HSE06 predicts that ordered CdS₀.₂₅Se₀.₂₅Te₀.₅ (space group R3m) ((0001)-plane biaxial strain: +1%) (remark: without LO-TO splitting) has a highest Γ-point phonon frequency of 267 1/cm. PBEsol predicts that ordered GaP₀.₂₅As₀.₂₅Sb₀.₅ (space group P4̄m2) (same cell size and shape as In₄PAsSb₂) (remark: without LO-TO splitting) has a highest Γ-point phonon frequency of 253 1/cm. PET-OMat-S (machine-learned potential) predicts that In₆AlP₇ (space group R3m) (remark: without LO-TO splitting) has a highest Γ-point phonon frequency of 422 1/cm. r2SCAN predicts that Ta5Nb (space group Cmmm) (remark: without LO-TO splitting) has a highest Γ-point phonon frequency of 192 1/cm. LDA predicts that NbRh2Cu (space group P4/mmm) (remark: without LO-TO splitting) has a highest Γ-point phonon frequency of 242 1/cm. PET-OMat-S (machine-learned potential) predicts that TaIr₂B₄ (space group Immm) (remark: without LO-TO splitting) has a highest Γ-point phonon frequency of 707 1/cm. r2SCAN predicts that FrLi₃S₂ (space group P3̄m1) (remark: without LO-TO splitting) has a highest Γ-point phonon frequency of 666 1/cm. rVV10 gives carbon diselenide (space group Cmce) (6 GPa) (remark: without LO-TO splitting) a highest Γ-point phonon frequency of 1226 1/cm. r2SCAN gives AgCd₂BO₄ (space group I4̄2m) (remark: without LO-TO splitting) a highest Γ-point phonon frequency of 830 1/cm. PBEsol gives D03 trimanganese silicide ([001] axis strained uniaxially by -1.2%) (remark: doubtful; without LO-TO splitting) a highest Γ-point phonon frequency of 369 1/cm. r2SCAN gives ordered In₀.₂₅Ga₀.₇₅P₀.₅As₀.₅ (space group Pm) (remark: without LO-TO splitting) a highest Γ-point phonon frequency of 350 1/cm. HSE06 gives K₂NaCaF₆ (space group Fm3̄m) (6 GPa) (remark: without LO-TO splitting) a highest Γ-point phonon frequency of 504 1/cm. PBEsol gives LaZrB₄ (space group P6/mmm) (remark: without LO-TO splitting) a highest Γ-point phonon frequency of 741 1/cm. HSEsol predicts that Ti2ZnSn (space group P4/mmm) (remark: without LO-TO splitting) has a highest Γ-point phonon frequency of 307 1/cm. HSE06+D3 predicts that indium monosulfide (space group R3̄m) (+4.5% shear deformation between [112̄0] and [0001]) (remark: without LO-TO splitting) has a highest Γ-point phonon frequency of 299 1/cm. Experiment gives unstrained InS (Pnnm) a highest zone-centre phonon of 317.6 cm⁻¹ (single crystal, 300 K, Raman scattering). r2SCAN gives Ir₅RhSi₄ (space group C2/m) ((001)-plane biaxial strain: +1.2%) (remark: without LO-TO splitting) a highest Γ-point phonon frequency of 458 1/cm. PET-OMat-S (machine-learned potential) gives Zn₅Ge (space group C2/m) (remark: without LO-TO splitting) a highest Γ-point phonon frequency of 181 1/cm. r2SCAN+D3(BJ) gives MgSnO₂ (space group I4mm) ((100)-plane biaxial strain: +1%) (remark: without LO-TO splitting) a highest Γ-point phonon frequency of 593 1/cm. PBEsol predicts that monoclinic copper germanium sulfide ((010)-plane biaxial strain: +1%) (remark: without LO-TO splitting) has a highest Γ-point phonon frequency of 382 1/cm. r2SCAN predicts that AlB₄N₃P₂ (space group Imm2) (remark: without LO-TO splitting) has a highest Γ-point phonon frequency of 1000 1/cm. r2SCAN+D3(BJ) predicts that Mg₂GaPN₄ (space group Pmn2₁) ((001)-plane biaxial strain: -1.6%) (remark: without LO-TO splitting) has a highest Γ-point phonon frequency of 957 1/cm. r2SCAN predicts that TaAg2Cu3 (space group P4mm) (remark: without LO-TO splitting) has a highest Γ-point phonon frequency of 220 1/cm. r2SCAN predicts that InGa₅Bi₆ (space group P3m1) (remark: doubtful: differences from other cells or methods may come from unequal k-meshes, smearings or other settings; without LO-TO splitting) has a highest Γ-point phonon frequency of 186 1/cm. EAM (force field) gives TaAu (space group Cmcm) (same cell size and shape as TaPt) (remark: without LO-TO splitting) a highest Γ-point phonon frequency of 154 1/cm.